DFT results

r²SCAN+rVV10 run on SrFeCO2 in P4/mmm finished: magnetic moment per atom = 0.4 μB per atom
DFT-LDA run on VSnS3Se in P21/m, No. 11, uniaxial strain ∥ [001]: +1.5% finished: magnetic moment per atom = 0.1 μB per atom
HSEsol run on MnTe in P63/mmc, No. 194, uniaxial strain ∥ [11-20]: -1% (remark: not the ground state) finished: magnetic moment per atom = 2.3 μB per atom
GGA-PBEsol run on RuWO5 in I4mm, No. 107, at p = 3 GPa finished: magnetic moment per atom = 0.1 μB per atom
GGA-PBE run on CrCoSb4 in P2/m, No. 10 finished: magnetic moment per atom = 0.3 μB per atom
PBE+U run on FeReO4 in C2/m, No. 12 finished: magnetic moment per atom = 0.7 μB per atom
GGA-PBEsol run on L12 NiPt3 in Pm-3m, No. 221 finished: magnetic moment per atom = 0.0 μB per atom
RPBE run on Ni3Ga in Pm-3m finished: magnetic moment per atom = 0.2 μB per atom; vs observed: Ni3Ga (Pm-3m): saturation moment per atom = 0.122 μB (doped with 1 at.% Fe; printed per Fe atom, magnetization)
GGA-PBE run on LaCrZn4 in P-62m, No. 189 finished: magnetic moment per atom = 0.6 μB per atom
GGA-PBEsol run on perovskite RbMnF3 in Pm-3m, +2% biaxial strain in the (001) plane finished: magnetic moment per atom = 0.0 μB per atom
WC run on FePtNi2 in R-3m finished: magnetic moment per atom = 1.1 μB per atom
PBE+U run on CuFeMo2O8 in C2/c, No. 15 finished: magnetic moment per atom = 0.0 μB per atom
GGA-PBEsol run on LuMnHg2 in P4/mmm, +2% biaxial strain in the (100) plane finished: magnetic moment per atom = 0.0 μB per atom
GGA-PBE run on Ru2Co2PtAl5 in P4mm, No. 99, uniaxial strain ∥ [001]: +1.2% finished: magnetic moment per atom = 0.0 μB per atom
HSE03 run on Co3Zn2O8 in P63mc, No. 186 finished: magnetic moment per atom = 0.2 μB per atom
GGA-PBE run on CuZn3O4 in C2/m, No. 12, -0.5% biaxial strain parallel to (001) finished: magnetic moment per atom = 0.1 μB per atom
MS2 run on rhombohedral BiFeO3 in R3c (remark: not the ground state) finished: magnetic moment per atom = 1.0 μB per atom; vs observed: BiFeO3 (perovskite): saturation moment per atom = 0.01 μB (in a saturating field, 5 K, weak ferromagnetism of canted antiferromagnet, epitaxial film, SQUID magnetometry)
SCAN run on Fe6CoPd in Amm2, No. 38, at the lattice parameters of Fe6CoNi finished: magnetic moment per atom = 2.3 μB per atom
GGA-PBE run on NiCO3 in R-3c, -0.5% biaxial strain in the (0001) plane finished: magnetic moment per atom = 0.0 μB per atom
vdW-DF-C09 run on La2CoSnO6 in P4/mmm, No. 123 (remark: doubtful) finished: magnetic moment per atom = 0.1 μB per atom
GGA-PBEsol run on 2H-BaMnO3 in P63/mmc, +1.5% biaxial strain in the (0001) plane finished: magnetic moment per atom = 0.6 μB per atom
LAK run on Cs2VPbI6 in Fm-3m, No. 225 finished: magnetic moment per atom = 0.3 μB per atom
r²SCAN run on Li3Fe3PdO8 in R-3m, No. 166, -0.8% biaxial strain parallel to (0001) finished: magnetic moment per atom = 1.0 μB per atom
RPBE run on TaNb2MoCo8 in R3m, No. 160, +2% biaxial strain parallel to (0001) finished: magnetic moment per atom = 0.2 μB per atom
PBE+U run on V2AsO5 in I41/amd finished: magnetic moment per atom = 0.6 μB per atom
LDA+U run on TiTaO4 in Cmmm, No. 65, at p = 5 GPa finished: magnetic moment per atom = 0.1 μB per atom
GGA-PBEsol run on Er in P63/mmc finished: magnetic moment per atom = 2.3 μB per atom; vs observed: saturation moment per atom = 9.1 μB (low-temperature saturation magnetization)
PBE+U run on Ba5Cr2BiO10 in I4/mmm finished: magnetic moment per atom = 0.3 μB per atom
r²SCAN run on EuIn2As2 in P63/mmc, No. 194 finished: magnetic moment per atom = 1.4 μB per atom; vs observed: saturation moment per atom = 1.4 μB (hexagonal, single crystal, in a saturating field, 5 K, SQUID magnetisation)
r²SCAN run on Fe5Co2PdNi2 in P4/mmm, No. 123, at p = 6 GPa finished: magnetic moment per atom = 2.1 μB per atom
DFT-LDA run on Mn2CoPtNi4 in Pmm2 finished: magnetic moment per atom = 1.1 μB per atom
r²SCAN run on L10 NiFe finished: magnetic moment per atom = 1.8 μB per atom; vs observed: Fe0.5Ni0.5 (alloy, Fm-3m): saturation moment per atom = 1.56 μB (single crystal, 300 K, disordered, volume magnetization)